Simulation summary

[PET-OMat-S (machine-learned potential)] tetragonal LaMn2Si2 [I4/mmm], biaxially strained by +3% in the (001) plane, cell otherwise fixed: E_strain = 21.88 meV/atom, half-trace of the in-plane stress tensor (compression negative) = 6.256 GPa
[PBEsol+D3] trigonal ordered GaSe0.5S0.5 [P3m1]: computed Eg^dir = 0.957 eV
[MACE-MPA-0 (machine-learned potential)] orthorhombic Mg3FeF8 [Cmmm] (remark: without LO-TO splitting): maximum zone-center phonon frequency (no LO-TO splitting) = 476 1/cm
[MACE-MPA-0 (machine-learned potential)] tetragonal MoSiC2 [P-4m2]: enthalpy of formation = 0.23 eV atom⁻¹
[r²SCAN+rVV10] rhombohedral GaS (gallium(II) sulfide) [R-3m], biaxially strained by -2.4% in the (0001) plane (remark: without LO-TO splitting): maximum zone-center phonon frequency (no LO-TO splitting) = 381 1/cm; vs measured: GaS (3R rhombohedral R-3m): highest zone-centre phonon = 362 cm⁻¹ (film, Raman)
[PET-MAD-S 1.6 (machine-learned potential)] ZnCdSn2O6 [R3], at 10 GPa: volume = 11.4 Å³ per atom
[DFT (PBEsol)] Ru [Fm-3m]: bulk modulus K = 345 GPa; vs measured: Ru (P63/mmc): bulk modulus = 320.8 GPa (298 K, isothermal)
[DFT (PBE)] 8H-SiC [P63mc], -0.75% uniaxial strain along [11-20]: avg. transverse strain εT = 0.107 %
[PET-OMat-S (machine-learned potential)] hexagonal Cs (cesium) [P63/mmc]: E − E_bcc = -5.80 meV/atom
[DFT (PBE)] PbSnSb2 [R3m]: volume = 32.1 Å³ per atom
[SCC-DFTB (tight binding)] hcp silver, biaxially strained by -3% in the (0001) plane, cell otherwise fixed (remark: without LO-TO splitting): maximum zone-center phonon frequency (no LO-TO splitting) = 111 1/cm
[DFT (PBE)] tetragonal Cr2Tl [I4/mmm], uniaxially strained by +1.5% along [001]: density of electronic states g(E) within roughly 0.2 eV on either side of the Fermi level = 0.978 states/eV per atom, Fermi velocity averaged over the Fermi surface = 2.875 10⁵ m/s, E_strain = 0.495 meV/atom, uniaxial stress (tension positive) = 0.757 GPa
[WC] cubic strontium molybdate(IV): density of electronic states g(E) within roughly 0.2 eV on either side of the Fermi level = 0.352 states/eV per atom
[MACE-MPA-0 (machine-learned potential)] TaW2Mo2C5 [P3m1]: volume = 10.5 Å³ per atom
[MACE-MPA-0 (machine-learned potential)] tetragonal Ba3RhNbO7 [I4mm]: enthalpy of formation = -2.48 eV atom⁻¹
[DFT (r2SCAN)] trigonal Ta6C2N [P312]: density of electronic states g(E) within roughly 0.2 eV on either side of the Fermi level = 0.299 states/eV per atom
[DFT (PBE)] Pt3Al [Pm-3m] (remark: without LO-TO splitting): maximum zone-center phonon frequency (no LO-TO splitting) = 206 1/cm
[BLYP] hexagonal SrHfZn6Ge3 [P-6]: density of electronic states g(E) within roughly 0.4 eV on either side of the Fermi level = 0.307 states/eV per atom
[DFT (r2SCAN)] Sn3Ge3Si6N16 [P1], -2.25% biaxial strain in the (010) plane: strain perpendicular to the (010) plane = 1.855 %
[DFT (PBEsol)] Ti [Fm-3m], +1.6% uniaxial strain along [110]: crystallographic density Dx = 4.747 g cm⁻³, mean nearest-neighbour distance = 2.863 Å, minimum distance from Ti to its nearest neighbors = 2.863 Å, longest center-to-vertex distance in the Ti coordination polyhedron = 2.913 Å, avg. transverse strain εT = -0.544 %; vs measured: unstrained Ti (α, hexagonal, P63/mmc): density = 4.5 g/cm³
[DFT (PBEsol)] double perovskite Cs2AgAsCl6, uniaxially strained by +2.4% along [001]: E_strain = 2.201 meV/atom, uniaxial stress (tension positive) = 1.016 GPa
[PET-OMat-S (machine-learned potential)] trigonal HgMg2Te3 [P3m1]: volume = 35.3 Å³ per atom
[DFT (PBE)] MnI2 (manganese(II) iodide), nanosheet: hole effective mass mh* harmonically averaged over directions = 0.576 m0, max. atomic spin moment ms = 4.204 μ_B
[DFT (PBEsol)] WVN2 [C2/c]: crystallographic density Dx = 11.80 g cm⁻³, mean nearest-neighbour distance = 2.101 Å, unit-cell parameter a = 5.556 Å, b = 9.636 Å, c-axis length = 5.524 Å, ∠(a, c) of the conventional cell = 90.09 °